Calculated properties

crystal; symmetry; case; measured; theory; remark; result
W2Mo13; P-1; (001) surface, 12.8 Å film; -; HSE; doubtful: a label or description may not fit the structure that was computed; electronic density of states near the Fermi level (within about 0.2 eV) 0.503 states/eV per atom
Mn4Al3; -; (001) film, about 10 Å thick ({100} on the underlying cubic axes), with Cd for the outermost Al; -; LDA; -; "electronic density of states near the Fermi level (within about 0.2 eV) 0.824 states/eV per atom; spin polarization near E_F 6.80 %; maximum local spin moment 0.258 Bohr magnetons"
PtAl; -; (110) thin film, about 9 Å thick, with In for the outermost Al; -; LDA; -; electronic density of states near the Fermi level (within about 0.2 eV) 0.473 states/eV per atom
Y4RhNi; C2/c, #15; (110) surface, 12.4 Å film; -; r2SCAN+rVV10; -; electronic density of states near the Fermi level (within about 0.2 eV) 0.994 states/eV per atom
delta′-Ti2N; -; (101) surface, 3.7 Å film; -; r²SCAN; -; electronic density of states near the Fermi level (within about 0.2 eV) 1.243 states/eV per atom
TiV2C2; Immm, #71; (010) surface, 8.0 Å film; -; GGA-PBEsol; -; electronic density of states near the Fermi level (within about 0.2 eV) 0.558 states/eV per atom
CaZn2Al2; -; (100) film, about 8 Å thick, with Ga for the outermost Al; -; HSE; doubtful; electronic density of states near the Fermi level (within about 0.2 eV) 0.356 states/eV per atom
Sc2ZnGa; Fm-3m, #225; (110) surface, 11.7 Å film; -; HSE; -; electronic density of states near the Fermi level (within about 0.2 eV) 0.664 states/eV per atom
Hf3C2O; C2/m, #12; (100) surface, 4.9 Å film; -; r²SCAN; -; electronic density of states near the Fermi level (within about 0.2 eV) 0.483 states/eV per atom
Pd6SnTe2; P-62m, #189; (10-10) surface, 12.9 Å film; -; r²SCAN; -; electronic density of states near the Fermi level (within about 0.2 eV) 0.374 states/eV per atom
CoAlGe; P4/nmm, #129; (100) surface, 7.8 Å film; -; SOGGA; -; "electronic density of states near the Fermi level (within about 0.2 eV) 0.664 states/eV per atom; maximum local spin moment 0.000 Bohr magnetons"
V4Pd; Fmmm; (010) surface, 6.4 Å film; -; vdW-DF; -; electronic density of states near the Fermi level (within about 0.2 eV) 1.138 states/eV per atom
Mn2AlSi; -; (100) thin film, about 8 Å thick (on the ordered crystal's own axes), with Zn for the outermost Al; -; r²SCAN; -; "electronic density of states near the Fermi level (within about 0.2 eV) 0.493 states/eV per atom; spin polarization near E_F -49.48 %; maximum local spin moment 3.691 Bohr magnetons"
La3Ta2N6; I4/mmm, #139; (101) surface, 11.9 Å film; -; optB88-vdW; -; electronic density of states near the Fermi level (within about 0.2 eV) 0.170 states/eV per atom
NbTi2C3; P-3m1, #164; (10-10) surface, 8.0 Å film; -; HSE; -; electronic density of states near the Fermi level (within about 0.2 eV) 0.197 states/eV per atom
TiNbAl6; C2/m, #12; (010) surface, 5.7 Å film; -; r²SCAN; -; electronic density of states near the Fermi level (within about 0.2 eV) 0.690 states/eV per atom
Ba6IrPt; R-3, #148; (11-20) surface, 7.6 Å film; -; HSE; -; electronic density of states near the Fermi level (within about 0.2 eV) 0.829 states/eV per atom
Ti2WAl; Fm-3m; (110) surface, 11.1 Å film; -; HSE12; -; electronic density of states near the Fermi level (within about 0.2 eV) 0.552 states/eV per atom
Ti2Cr2C3; R-3m; (10-11) surface, 5.1 Å film; -; GGA-PBEsol; -; "electronic density of states near the Fermi level (within about 0.2 eV) 0.669 states/eV per atom; spin polarization near E_F -10.11 %; maximum local spin moment 0.915 Bohr magnetons"
Sc5SnTe5; C2/m; (100) surface, 18.4 Å film; -; r²SCAN; -; electronic density of states near the Fermi level (within about 0.2 eV) 0.404 states/eV per atom
NbPd4; I4/m, #87; (100) surface, 15.6 Å film; -; LDA; -; electronic density of states near the Fermi level (within about 0.2 eV) 0.709 states/eV per atom
SrNiCu2Ga4; R-3m, #166; (10-10) surface, 5.9 Å film; -; HSE; -; electronic density of states near the Fermi level (within about 0.2 eV) 0.294 states/eV per atom
Mg4Ag3Ge; R-3m, #166; (11-20) surface, 7.0 Å film; -; r²SCAN; doubtful; electronic density of states near the Fermi level (within about 0.2 eV) 0.253 states/eV per atom
NiSe; -; (0001) thin film, about 8 Å thick, with Te for the outermost Se; -; GGA-PBEsol; -; electronic density of states near the Fermi level (within about 0.2 eV) 0.800 states/eV per atom
RaCrS2; P4/nmm; -; -; r²SCAN; -; "electronic density of states near the Fermi level (within about 0.2 eV) 0.176 states/eV per atom; spin polarization near E_F 100 %; maximum local spin moment 3.522 Bohr magnetons"
BaPtAuBiSb; P21/m, #11; -; -; HSE; -; electronic density of states near the Fermi level (within about 0.2 eV) 0.307 states/eV per atom
Ti3GaN; P4/mbm, #127; (100) surface, 14.1 Å film; -; r2SCAN+SOC; -; electronic density of states near the Fermi level (within about 0.2 eV) 0.854 states/eV per atom
Sc2RuSn; -; (110) thin film, about 9 Å thick (on the ordered crystal's own axes), with Fe for the outermost Ru; -; HSE; doubtful: the result may owe much to the strain of another method's geometry; electronic density of states near the Fermi level (within about 0.2 eV) 0.454 states/eV per atom
FeAl; Imma; -; FeAl (Pm-3m): ordered moment = 0 μB (for Fe); MS-PBEl; -; "electronic density of states near the Fermi level (within about 0.2 eV) 0.738 states/eV per atom; Fermi velocity averaged over the Fermi surface 3.069 10⁵ m/s; spin polarization near E_F -57.63 %; maximum local spin moment 2.188 Bohr magnetons"
ScRu4Sn3; I4/mmm, #139; (100) surface, 4.5 Å film; -; r²SCAN; -; electronic density of states near the Fermi level (within about 0.2 eV) 1.443 states/eV per atom
Au3Ag2Zn2; C2/m, #12; -; -; HISS; -; electronic density of states near the Fermi level (within about 0.2 eV) 0.218 states/eV per atom
BaCu2Al; Pmmn, #59; (010) surface, 10.4 Å film; -; vdW-DF2; doubtful; electronic density of states near the Fermi level (within about 0.2 eV) 0.668 states/eV per atom